Computed values

Task: estimate the DFT-HSE06 result for HfFeNiSi2 [I-4m2].
Answer: density of states N(E) averaged over approximately EF ± 0.2 eV 0.298 states/eV per atom, VRH shear modulus G 123.4 GPa, E_Hill 307.5 GPa, elastic modulus C11 339.8 GPa, elastic modulus C12 139.5 GPa and elastic modulus C13 121.8 GPa

Q: What does r²SCAN+D3(BJ)-ATM give for NaYSeTe [I2₁2₁2₁]?
A: The ⟨ε∞⟩ is 5.005 and the directionally averaged long-wavelength refractive index is 2.237.

Q: What does optPBE-vdW give for FrCdI₂Cl [P4/mmm]?
A: The K0 is 23 GPa.

Q: What does DFT-PBEsol give for Ga₂SiTe [I4̄2d]?
A: The orientationally averaged effective hole mass (harmonic average) is 0.134 m0, the VRH shear modulus G is 32.33 GPa, the E_Hill is 81.32 GPa, the elastic modulus C11 is 85.43 GPa and the elastic modulus C12 is 41.35 GPa.

Task: estimate the optPBE-vdW result for theta-MnN [I4/mmm] (+0.8% biaxial strain in the (001) plane).
Answer: net spin moment 0.00 μB per atom

Task: estimate the DFT-r2SCAN result for SrPdPt₂O₆ [Cmmm] (under biaxial strain of +4.5% in the (100) plane).
Answer: lowest ω_opt(Γ) (< 0 if imaginary) 104.7 1/cm

Task: estimate the DFT-HSE06 result for CaPdPtGe₂ [I4̄m2].
Answer: density of states N(E) averaged over approximately EF ± 0.2 eV 0.422 states/eV per atom

Q: What does DFT-PBEsol give for MgGeP₂O₈ [C2/m] (uniaxially strained by +1% along [001])?
A: The lowest ω_opt(Γ) (< 0 if imaginary) is 137.1 1/cm, the ⟨ε∞⟩ is 3.107 and the directionally averaged long-wavelength refractive index is 1.763.

Task: estimate the DFT-HSE06 result for SrMgZnIn₂ [I4̄m2].
Answer: density of states N(E) averaged over approximately EF ± 0.2 eV 0.404 states/eV per atom

Q: What does PBEsol+SOC give for Rb₂CuF₅ [P4/mmm] (remark: not the ground state)?
A: The density of states N(E) averaged over approximately EF ± 0.2 eV is 0.386 states/eV per atom, the largest single-site spin moment (m_max) is 0.550 μB and the maximum absolute site-resolved orbital moment m_orb is 0.069 μB.

Q: What does DFT-PBEsol give for Ge4S2SeTe [Cm]?
A: The enthalpy of formation is -0.21 eV per atom.

Q: What does PET-OMat-S (machine-learned potential) give for Zr3Ga [P63/mmc]?
A: The lowest ω_opt(Γ) (< 0 if imaginary) is 97.03 1/cm.

Task: estimate the DFT-r2SCAN result for Cd₂HgSTe₂ [Imm2].
Answer: electron band mass 0.06 m0

Task: estimate the DFT-HSE06 result for ZnIn₂SnN₄ [I4̄2m].
Answer: theoretical density 6.737 g/cc, average distance from each atom to its closest neighbor 2.089 angstrom, cell length a 4.871 angstrom, lattice constant c 9.760 angstrom and mean bond length between the Sn site and its 4 nearest neighbours 2.067 angstrom

Q: What does DFT-r2SCAN give for BaCd₂AuZn [I4mm] (fixed BaMg₂AuZn cell)?
A: The electrical resistivity at 300 K is 28.3 micro-ohm cm.

Task: estimate the r²SCAN+D3(BJ) result for Ga₄Se₃S [P6₃mc] (under biaxial strain of -1.2% in the (0001) plane).
Answer: total energy per atom referenced to zero strain 2.880 meV atom⁻¹ and mean biaxial stress (tension positive) -1.649 GPa

Q: What does DFT-HSE06 give for InGa₂BAs₂P₂ [Cm]?
A: The electron band mass is 0.15 m0.

Task: estimate the PET-OMAD-S (machine-learned potential) result for Sn₂HfSiO₈ [Cmmm].
Answer: K0 214 GPa

Task: estimate the DFT-r2SCAN result for B1 strontium selenide ((001) biaxial strain, ε∥ = -3.6%, ε⊥ = 0).
Answer: average distance from each atom to its closest neighbor 3.026 angstrom, shortest Se–neighbor distance in the first coordination shell 3.026 angstrom and longest Se bond length in the first coordination shell 3.139 angstrom

Q: What does vdW-DF3-opt2 give for LaAu₂In₂ [I4/mmm]?
A: The density of states N(E) averaged over approximately EF ± 0.2 eV is 0.529 states/eV per atom.

Task: estimate the DFT-PBEsol result for Pd₂Si₃ [P6₃/mmc].
Answer: atomic volume 15.6 Å3/atom

In the lab, SiO2 (P3221) shows an optical gap of 8.5 eV (the onset of absorption, not the exciton's peak, at 80 K, by optical absorption, on a single crystal).
Task: estimate the PBEsol0 result for alpha-cristobalite silica.
Answer: computed E_gap 8.22 eV

Task: estimate the DFT-HSE06 result for Zr₂Sn [Cmmm].
Answer: lowest ω_opt(Γ) (< 0 if imaginary) 96.61 1/cm

Q: What does DFT-HSE06 give for LiAgGa₂S₄ [I4̄2m] ((001) biaxial strain, ε∥ = +2.4%, ε⊥ = 0) (remark: without LO-TO splitting)?
A: The highest Γ-point phonon frequency is 342 1/cm.